How well do first-principles methods describe C19H14F6N2 (P-1)?

Volume: calculated: HSE06+D3 10.18 Å³/atom; PET-MAD-S 1.6+D3(BJ) (machine-learned potential) 10.15 Å³/atom | experiment: 10.38 Å³/atom (90 K, diffraction)